With r2SCAN, we obtain for Be2ThB2O7 (Pmn21) a net magnetization of 0.0 μB/atom.
With r2SCAN, we obtain for Ti(SCN)2Cl2 (P21/c) an ε_∞ of 5.30.
Calculations on NiSiSe (No. 29) with r2SCAN yield a net magnetization of 0.0 μB/atom.
In experiments on PrCoO3 (Pnma), the density is 7.575 g/cm³ (perovskite, from unit-cell volume). Calculations on perovskite praseodymium cobalt oxide (No. 62) with r2SCAN yield a density of 7.56 g/cm3.
With r2SCAN+U, we obtain for La2NiCoO6 (R-3) a V/N of 11 Å³/atom.
When Co2Lu (Fd-3m) is measured, the volume is 15.06 Å³/atom (diffraction). With PBEsol, at 300 K with vibrations, we obtain for C15 Co2Lu an atomic volume at room temperature with phonon contributions (PBEsol) of 14.14 Å³/atom.
Calculations on Rh2NbB2 (No. 9) with r2SCAN yield a net magnetization of 0.0 μB/atom.
Calculations on Y4CI5 (No. 12) (wavelength: 633, thickness: 10) with r2SCAN+rVV10, for the best-conducting or the mean polarisation yield an energy of the first plasmon for the polarisation of highest conductivity or averaged over polarisations of 0.85 eV.
With r2SCAN, we obtain for Zn3Ni2 (No. 139) a net magnetization of 0.0 μB/atom.
Calculations on Zr2PdH2 (I4/mmm) with r2SCAN yield a V/N of 13 Å³/atom.
Calculations on Mg3AgAl3Si2 (P-62m) with PBEsol yield a logarithmic average phonon frequency ω_log of 20.7 meV, a London penetration depth λ_L in the clean limit of 48 nm, a ξ_clean of 2707 nm and a λ_ep⟨(ħω)²⟩ of 267 meV².
Calculations on CsAc2CuSeS3 (R3m) with r2SCAN yield a V/N of 31 Å³/atom.
Calculations on AlCu3O2 (No. 164) with r2SCAN, for the best-conducting or the mean polarisation yield a photon energy at which the imaginary part of the interband dielectric function reaches 1 (highest-conductivity polarization or polarization average) of 0.95 eV.
With PBEsol, we obtain for PtSrP (No. 187) a resistivity of a square wire of width 8 nm at room temperature of 27.5 μΩ·cm.
Calculations on Au2NaP (No. 141) with r2SCAN+rVV10 yield a formation energy per atom of -0.3 eV/atom.
With r2SCAN+rVV10, we obtain for PdSeBr (P42/mmc) a signed spin polarisation of the current (majority +, minority −) of 0.0 %, a root mean square Fermi velocity of 8.11 10⁵ m/s, a ħω_p (minimum over directions) of 1.26 eV, a ρλ product of 22.3 10⁻¹⁶ Ω m², a ρ × λ (best axis) of 8.4 10⁻¹⁶ Ω m² and a ρ × λ (worst-case axis) of 132.1 10⁻¹⁶ Ω m².
Calculations on Si2IBr (P3m1) with HSE06 yield a theoretical smallest valence-to-conduction band separation at the same k-point of 1.49 eV.
Calculations on RhV6Si (No. 200) with r2SCAN yield a density of 6.93 g/cm3, an energy above the convex hull of competing phases of 23 meV/atom, an atomisation energy per atom of 5.18 eV/atom and a DOS(E_F) of 1.14 per eV per atom.
With vdW-DF-cx, we obtain for Be2LiH3I2 (No. 150) a V/N of 17 Å³/atom.
With r2SCAN, we obtain for Al2Rh3Mg2 (No. 166) a formation energy per atom of -0.7 eV/atom.
Calculations on LuSr2SbO6 (No. 225) with HSE06 yield a theoretical E_gap of 5.4 eV.
With r2SCAN, we obtain for Mo3Se2S4 (No. 15) a density of 5.29 g/cm3, an energy above the convex hull of competing phases of -1 meV/atom and an atomisation energy per atom of 4.65 eV/atom.
Calculations on Pt3TiSc2 (No. 123) with r2SCAN yield a net magnetization of 0.0 μB/atom.
With r2SCAN, we obtain for In2PtCa (No. 63) a spectral width of the hyperbolic region of 0.00 eV, a CIELAB chroma of 6, a CIE L* of 76, a colour coordinate a* of 5, a b* value of -3 and a lowest plasma energy E_p over electric-field directions of 3.92 eV.
With r2SCAN, we obtain for PbBrCl3 (No. 12) a theoretical E_gap of 2.2 eV.
With r2SCAN+rVV10, we obtain for Ta2InSe4 (No. 44) a density of 7.72 g/cm3, an atomisation energy per atom of 5.13 eV/atom and a DOS(E_F) of 0.37 per eV per atom.
With r2SCAN, we obtain for Au2YCa (No. 225) a net magnetization of 0.0 μB/atom.
With r2SCAN, we obtain for W3Ca2Rb2O12 (No. 19) an ε_∞ of 2.70, a frequency of the lowest-lying optic mode at the zone centre of 26 cm-1 and an ω_max(Γ) with LO–TO splitting of 971 cm-1.
With phonons alone in r2SCAN, at 300 K, we obtain for Na4AgAu (P4/mcc) an electron mean free path λ at room temperature (r2SCAN) of 29.5 nm.
With r2SCAN+rVV10, we obtain for SnLaSb2 (No. 20) a formation energy per atom of -0.7 eV/atom.
With at 0 K, r2SCAN+rVV10, we obtain for In4Ca5Cs6Cl20 (No. 1) a maximum r_ij^S of 9.37 pm/V, a max. n³r^S of 44.5 pm/V and a clamped n³r/ε in the optimal direction (ε parallel to the applied field) of 4.38 pm/V.
With r2SCAN, we obtain for SrPbSn (C2/m) a net magnetization of 0.0 μB/atom.